PBE+D3(BJ) gives TiSSe (space group P3m1) a density of states within about 0.2 eV of the Fermi energy of 0.255 states/eV per atom, a mean carrier speed at the Fermi energy of 3.666 10⁵ m/s, an isotropic shear modulus μ (Hill approximation) of 31.06 GPa, a Young's modulus (Voigt–Reuss–Hill average) of 74.88 GPa, a c11 of 125.5 GPa and a c12 of 26.62 GPa.

DFT (PBE) gives WC-type MoC (-0.5% strain applied along the [0001] axis) a density of states within about 0.2 eV of the Fermi energy of 0.216 states/eV per atom, a mean carrier speed at the Fermi energy of 5.563 10⁵ m/s, an elastic strain energy of 0.700 meV atom⁻¹ and a tension-positive uniaxial stress of -3.987 GPa.

PW91 gives CoPdGe2 (space group Pmn21) (-1.5% strain applied along the [100] axis) a density of states within about 0.2 eV of the Fermi energy of 0.423 states/eV per atom, an elastic strain energy of 0.606 meV atom⁻¹ and a tension-positive uniaxial stress of -0.864 GPa.

DFT (PBE) gives ZrMoCN (space group R3m) a density of states within about 0.2 eV of the Fermi energy of 0.384 states/eV per atom and a mean carrier speed at the Fermi energy of 4.852 10⁵ m/s.

DFT (PBE) predicts that Sr2PbSnO6 (space group P4/mmm) (remark: doubtful) has a density of states within about 0.2 eV of the Fermi energy of 0.019 states/eV per atom.

DFT-LDA predicts that fcc Sn has a density of states within about 0.2 eV of the Fermi energy of 0.515 states/eV per atom, a mean carrier speed at the Fermi energy of 15.25 10⁵ m/s, a c11 of 58.33 GPa, a c12 of 59.85 GPa and a c44 of 17.79 GPa.

BLYP gives IrPd2Au3 (space group C2/m) (-0.8% biaxial strain in the (100) plane) a density of states within about 0.2 eV of the Fermi energy of 0.978 states/eV per atom and a mean biaxial stress (tension positive) of -1.392 GPa.

MS2 predicts that CsCl-type LaHg has a density of states within about 0.2 eV of the Fermi energy of 1.399 states/eV per atom and a mean carrier speed at the Fermi energy of 3.264 10⁵ m/s.

DFT (PBE) gives Pb2HfNbO6 (space group P4/mmm) a density of states within about 0.2 eV of the Fermi energy of 0.386 states/eV per atom.

DFT (PBE) gives TiCoGe (space group P-62m) ((0001) in-plane biaxial strain of -0.75%) (remark: doubtful: the average over energy may be far from the value at the Fermi level itself, and can even change the other way) a density of states within about 0.2 eV of the Fermi energy of 0.789 states/eV per atom and a spin polarisation of the electronic states near the Fermi level of 9.43 %.

DFT (PBE) gives Co2PtNi2 (space group R-3m) ((0001) in-plane biaxial strain of +1.6%) a density of states within about 0.2 eV of the Fermi energy of 1.256 states/eV per atom, a spin polarisation of the electronic states near the Fermi level of -73.97 % and a largest on-site spin moment of 1.841 μB.

DFT-LDA gives Li4AgCuBi2 (space group R3m) a density of states within about 0.2 eV of the Fermi energy of 0.057 states/eV per atom.

DFT (PBE) predicts that CrWN2 (space group P-6m2) (-1.5% biaxial strain in the (0001) plane) has a density of states within about 0.2 eV of the Fermi energy of 0.767 states/eV per atom, a mean carrier speed at the Fermi energy of 3.606 10⁵ m/s and a largest on-site spin moment of 0.001 μB.

DFT (PBEsol) gives PtAu (space group R-3m) a density of states within about 0.2 eV of the Fermi energy of 0.621 states/eV per atom and a mean carrier speed at the Fermi energy of 6.126 10⁵ m/s.

r2SCAN+rVV10 predicts that TiMo3Ru4 (space group Cmmm) (constrained to the TiNb3Ru4 lattice) has a density of states within about 0.2 eV of the Fermi energy of 0.667 states/eV per atom.

DFT (PBEsol) predicts that FeSb2 (space group Pnnm) (-2.25% biaxial strain in the (010) plane) (remark: doubtful) has a density of states within about 0.2 eV of the Fermi energy of 0.348 states/eV per atom.

DFT (PBEsol) gives Tl (space group P63/mmc) ((0001) in-plane biaxial strain of -1%) a density of states within about 0.2 eV of the Fermi energy of 0.410 states/eV per atom, a mean carrier speed at the Fermi energy of 11.73 10⁵ m/s and a mean biaxial stress (tension positive) of -0.646 GPa.

DFT (PBE) gives CoCuAl5 (space group Cm) a density of states within about 0.2 eV of the Fermi energy of 0.440 states/eV per atom.

PBE+D3(BJ) gives NbPtS4 (space group P2/m) (on the lattice of NbPtSe4) a density of states within about 0.2 eV of the Fermi energy of 0.579 states/eV per atom.

SCAN predicts that MnFePt2 (space group P4/mmm) (remark: not the ground state) has a density of states within about 0.2 eV of the Fermi energy of 0.571 states/eV per atom, a mean carrier speed at the Fermi energy of 5.272 10⁵ m/s, a spin polarisation of the electronic states near the Fermi level of -47.65 % and a largest on-site spin moment of 4.042 μB.

DFT (PBEsol) gives LiPt2Ge (space group Fm-3m) a density of states within about 0.2 eV of the Fermi energy of 0.539 states/eV per atom and a mean carrier speed at the Fermi energy of 5.857 10⁵ m/s.

RPBE gives AlB2-type NbB2 (space group P6/mmm) a density of states within about 0.2 eV of the Fermi energy of 0.335 states/eV per atom and a mean carrier speed at the Fermi energy of 8.251 10⁵ m/s.

DFT (PBE) gives NbTi2VSi4 (space group Pmmm) a density of states within about 0.2 eV of the Fermi energy of 0.616 states/eV per atom.

DFT (PBE) gives HfC (space group Fm-3m) (constrained to the TaC lattice) a density of states within about 0.2 eV of the Fermi energy of 0.137 states/eV per atom, an isotropic shear modulus μ (Hill approximation) of 232.9 GPa, a Young's modulus (Voigt–Reuss–Hill average) of 576.5 GPa, a c11 of 790.7 GPa, a c12 of 153.7 GPa and a c44 of 188.6 GPa. In the lab, unstrained HfC (B1 NaCl, Fm-3m) shows a C12 of 114 GPa (298 K) and a C44 of 180 GPa (298 K). In the lab, unstrained HfC (Fm-3m) shows a Young's modulus of 428 GPa (nanoindentation) and a C11 of 500 GPa. In the lab, unstrained HfC (rock salt, Fm-3m) shows a shear modulus of 179 GPa.